Computed values

| compound | space group | case | functional | remark | result | expt. |
|---|---|---|---|---|---|---|
| CrGaV2O8 | C2/m, no. 12 | - | HSE06 | - | net magnetization 0.25 μB per atom | - |
| PbHg2ZnS4 | I-42m, no. 121 | - | r²SCAN | - | directional harmonic mean hole mass ⟨1/m_h*⟩⁻¹ 0.715 m₀ | - |
| La3N2 | R-3m, no. 166 | - | HSE06+D3(BJ) | - | formation energy from the elements -1.23 eV per atom | - |
| ordered Ge0.5Si0.5O2 | Cmmm, no. 65 | biaxially strained by +2% in the (001) plane | r²SCAN | - | volume 8.8 A^3/atom | - |
| ScMn2Si2 | I4/mmm | - | PET-OMat-S (machine-learned potential) | - | formation energy from the elements -0.62 eV per atom | - |
| Ba2ScO4 | I4/mmm, no. 139 | - | vdW-DF2 | - | formation energy from the elements -3.18 eV per atom | - |
| NbRuO4 | Cmmm, no. 65 | - | PBEsol | - | volume 11.0 A^3/atom | - |
| TiCu2Zn | Fm-3m | - | PBEsol | - | λ_e-ph 0.242; electronic mean free path at room temperature 8.076 nm | - |
| Au2HgPbTe4 | I-42m | - | MACE-MPA-0 (machine-learned potential) | - | lowest zone-centre optic mode frequency (negative when imaginary) 18.93 cm^-1 | - |
| Ti2Zr2BiSb | Cmcm | - | LDA | - | N(E) within ~0.4 eV of E_F 1.061 states/eV per atom | - |
| Cs2TiF4Cl2 | C2/m, no. 12 | at p = 2 GPa | HISS | - | volume 21.6 A^3/atom | - |
| MgHgZn2S4 | I-42m | - | EV93 | - | effective mass of electrons 0.25 m₀ | - |
| ordered Na0.5Li0.5BeAs | P-3m1, no. 164 | - | MACE-MPA-0 (machine-learned potential) | - | lowest zone-centre optic mode frequency (negative when imaginary) 85.77 cm^-1 | - |
| ordered EuSe0.5Te0.5 | Pmmn, no. 59 | - | r²SCAN | - | formation energy from the elements -2.15 eV per atom | - |
| MgAl2TiO6 | R3, no. 146 | uniaxial [0001] strain of -1.2% | HSE06 | without LO-TO splitting | highest Γ-point phonon frequency 740 cm^-1 | - |
| Hf3PtSe8 | P-3m1 | - | HISS | - | calculated E_g (direct) 1.995 eV | - |
| Cl | Cmce, no. 64 | at p = 8 GPa | BLYP+D3 | - | volume 21.1 A^3/atom | Cl (Cmce) at ambient pressure: volume 27.89 Å³/atom (55 K, diffraction) |
| SnS2 | I-42d, no. 122 | - | HSE06 | - | calculated electronic band gap 2.97 eV | SnS2 (2H polytype, hexagonal layered, P-3m1): band gap 2.25 eV (single crystal, 300 K, FTIR optical absorption) |
| CdGa2SiO6 | R3, no. 146 | - | SCAN | doubtful: it includes the strain energy of another functional's geometry | formation energy from the elements -2.12 eV per atom | - |
| MnNb2O6 | C2/m, no. 12 | - | AM05+U | - | largest on-site spin moment 4.631 Bohr magnetons | - |
| BaNiGa | P63/mmc, no. 194 | - | LDA | - | N(E) within ~0.2 eV of E_F 0.976 states/eV per atom | - |
| BaTa2P2 | I4/mmm | - | LDA | - | formation energy from the elements -0.84 eV per atom | - |
| MgLiCuSnS4 | I-4 | +2% biaxial strain in the (001) plane | HSE06 | - | volume 21.7 A^3/atom | - |
| ordered NaBeP0.5As0.5 | P-6m2, no. 187 | - | rSCAN | - | calculated E_g (direct) 1.911 eV | - |